| Formula | Space group | Case | Method | Remark | Result | experiment |
|---|---|---|---|---|---|---|
| K6OTe2 | Fm-3m | - | r2SCAN+D3(BJ)-ATM | - | energy of formation -1.23 eV per atom | - |
| calcium titanate-type magnesium aluminum oxide | - | - | HSE06 | - | computed smallest direct gap 7.106 eV | - |
| AlRuTa₂N₂ | P4/nmm | - | HSE03 | - | density of states within about 0.4 eV of the Fermi level 0.298 states/eV per atom | - |
| Ba6TiO8 | Fm-3m | - | PBEsol | - | mean electron mass 0.63 electron masses | - |
| Sn₇S₅Se₂ | R3̄m | - | PBEsol | - | elastic constant C44 51.81 GPa; Poisson's ratio (Hill average) 0.273; longitudinal speed of sound in a polycrystal 4.267 km/s; transverse speed of sound in a polycrystal 2.384 km/s; elastic Debye temperature 272.5 K | - |
| rock-salt CaTe | Fm-3m | - | r²SCAN | - | Poisson's ratio (Hill average) 0.230; longitudinal speed of sound in a polycrystal 4.201 km/s; transverse speed of sound in a polycrystal 2.488 km/s; elastic Debye temperature 256.8 K | - |
| YCO | C2/m | - | r²SCAN | - | volume 14.2 Å³ per atom | - |
| Cd3HgSe3Te | Cm | - | HSE06 | - | mean distance from Se to its 4 nearest neighbours 2.681 Å | - |
| Ba2CaSbBr2Cl | P4/mmm | on the lattice of Sr2CaSbBr2Cl | r²SCAN | without LO-TO splitting | top optical phonon 187 cm⁻¹ | - |
| CoFeSc₃Mg | I4/mmm | - | HSE06 | - | energy of formation -0.03 eV per atom | - |
| In₂Ni₆C | Fm3̄m | - | PBEsol | - | volume 11.7 Å³ per atom | - |
| PdInSb | P4/nmm | - | r²SCAN | - | computed band gap 0.00 eV | - |
| V₄Ti₂CN₅ | P3m1 | - | PET-OMat-S (machine-learned potential) | - | elastic constant C44 166.7 GPa; Poisson's ratio (Hill average) 0.223; longitudinal speed of sound in a polycrystal 10.08 km/s; transverse speed of sound in a polycrystal 6.022 km/s; elastic Debye temperature 950.9 K | - |
| aluminum oxide (Al₂O₃) | R3m | - | SCAN+rVV10 | - | volume 8.9 Å³ per atom | Al2O3 (R-3c): volume = 8.48 Å³/atom (diffraction) |
| W₃Nb | P4/mmm | - | SOGGA | without LO-TO splitting | top optical phonon 262 cm⁻¹ | - |
| Mg₂CaSe₂S | Imm2 | - | LDA | doubtful: it includes the strain energy of another functional's geometry | energy of mixing from CaMg2S3 and CaMg2Se3 in the Immm structure 9.098 meV/atom | - |